Computed values

| crystal | symmetry | system | lab value | theory | remark | result |
|---|---|---|---|---|---|---|
| Ag3In5 | Pmmm, no. 47 | - | - | r2SCAN+SOC | - | formation energy from the elements 0.0 eV atom⁻¹ |
| ZrPtIn | P-62m, no. 189 | - | - | MACE-MPA-0 (machine-learned potential) | - | Hill shear modulus 46.12 GPa; Young's modulus (Voigt–Reuss–Hill average) 123.7 GPa; elastic constant C11 211.1 GPa; elastic constant C12 115.6 GPa; elastic constant C13 103.5 GPa; elastic constant C33 136.7 GPa |
| HfAu4Zn | C2/m, no. 12 | - | - | r2SCAN meta-GGA | without LO-TO splitting | highest phonon wavenumber at q = 0 (without LO–TO splitting) 165 cm⁻¹ |
| orthorhombic Bi2S3 | - | -1% axial strain in the [001] direction | unstrained Bi2S3 (Pnma): volume = 25.11 Å³/atom (diffraction) | rev-vdW-DF2 | - | volume per atom 25 Å³/atom |
| Zr2FePd | P4/mmm, no. 123 | all spins aligned parallel | - | DFT (PBEsol) | doubtful | magnetic moment per atom 0.2 μB per atom |
| MgSiO3 | Pbca, no. 61 | [010], [001] shear strain component = +1.5% | unstrained MgSiO3 (enstatite, Pbca): band gap = 8.8 eV (300 K, normal-incidence specular reflectance) | DFT (PBEsol) | - | theoretical lowest direct bandgap 4.731 eV |
| Pd4Ge | P4/nbm | - | - | r2SCAN meta-GGA | doubtful | electronic DOS in a window of about ±0.2 eV centered on the Fermi energy 0.443 states/eV per atom |
| La2CoPt3Ge4 | P-4m2, no. 115 | opposite spins on successive (110) layers | - | DFT (PBEsol) | - | density 10.84 g cm⁻³; avg. NN distance rNN 2.649 Å |
| Pb4HgO5 | I4/m, no. 87 | - | - | MS-PBEl | - | median energy of optical transitions 3.550 eV |
| MgCdCoAs2O8 | P1, no. 1 | (001)-plane biaxial strain: +0.8% | - | DFT (PBEsol) | doubtful | electron effective mass 7.27 m₀ |
| SnGe4Si7 | P3m1 | +3% biaxial strain in the (0001) plane | - | DFT-LDA | - | theoretical band gap 0.0 eV |
| CsRbNiH4 | I-4m2, no. 119 | in the CsRbPdH4 lattice | - | HSE06 hybrid DFT | - | theoretical lowest direct bandgap 2.806 eV |
| NaLa2TaO6 | P2_1/c, no. 14 | (100)-plane biaxial strain: +0.8% | - | r2SCAN meta-GGA | doubtful | electron effective mass 2.40 m₀ |
| SnSb2O6 | P-31m, no. 162 | - | - | MACE-MPA-0 (machine-learned potential) | without LO-TO splitting | highest phonon wavenumber at q = 0 (without LO–TO splitting) 605 cm⁻¹ |
| LiAlS2 | I-42d, no. 122 | - | - | PET-OMat-S (machine-learned potential) | - | volume per atom 20 Å³/atom |
| W4Fe | I4/m | - | - | MACE-MPA-0 (machine-learned potential) | - | formation energy from the elements 0.1 eV atom⁻¹ |